Compound; Symmetry; Case; measured; Theory; Remark; Calculated bandgap energy [eV]
CPbSnTa; R3m, rhombohedral; -; -; LAK; -; 0.00
HfN4Zr3; P-6m2, hexagonal; -; -; SCAN; -; 0.00
HfNbO4; P-4m2; -; -; WC; -; 0.00
Lu2InGaO6; P-6m2; -; -; GGA-PBE; -; 2.18
MoNbSe2Te2; Pm, monoclinic; -; -; revTPSS; -; 0.00
anti-rutile dititanium nitride; -; biaxially strained by -0.5% in the (001) plane; -; SCAN; -; 0.00
tetragonal perovskite SRO; I4/mcm, tetragonal; -; SrRuO3 (Pnma): band gap 0 eV (a metal, no gap); LAK; -; 0.00
In4S3Se3; R32, rhombohedral; ε_biax = -3.6% in the (10-10) plane, all other strains zero; -; GGA-PBE; doubtful: the gap is so narrow that the bands may be crossed or inverted; 0.06
Heusler GeMnNi2; Fm-3m, cubic; [001] axis strained by +3%, remaining dimensions unchanged; -; GGA-PBE; -; 0.00
GaIn2P3; Imm2, orthorhombic; uniaxially strained by +0.75% along [100]; -; HSE06@PBE; -; 1.80
CaPbHf2O6; Pmm2; -; -; PBE0@PBE; -; 5.39
GeSb2Se2Te2; I-4m2, tetragonal; -; -; optB86b-vdW; -; 0.00
HfSiO4 (hafnium orthosilicate); P-4m2, tetragonal; -; HfSiO4 (amorphous): band gap 6.0 eV; DFT-LDA; -; 2.19
Na2BaSnO4; P-6m2; on the lattice of Na2PbSnO4; -; GGA-PBEsol; -; 0.00
GeO2Zn; C2/m, monoclinic; at 3 GPa; -; HSE06@PBE; -; 2.51
GaBP2; R3m; +1% uniaxial strain along [0001]; -; DFT-LDA; doubtful: the gap is so narrow that the bands may be crossed or inverted; 0.14
Au2BiCoIn; P3m1, trigonal; -; -; r²SCAN; -; 0.00
1T-SnSe2; P-3m1; -; band gap 1.0 eV; GW (G0W0@PBEsol); -; 0.69
SbF3 (antimony(III) fluoride); Fm-3m, cubic; -; SbF3 (Ama2): optical gap 4.3 eV (UV-vis-NIR absorption edge); GLLB-SC; -; 6.54
Cl3I3La2; Amm2, orthorhombic; [100] axis strained by +1.5%, remaining dimensions unchanged; -; HSEsol; -; 2.78
Mo (molybdenum); -; -; band gap 0 eV (a metal, no gap); PBEsol+SOC; -; 0.00
Ga2PSb; P-4m2, tetragonal; ε_biax = +2.4% in the (001) plane, all other strains zero; -; GGA-PBE; -; 0.00
HfPtSi; F-43m; at 16 GPa; -; GGA-PBEsol; -; 1.43
AlGa2Sb3; P3m1, trigonal; -; -; B3LYP; -; 1.31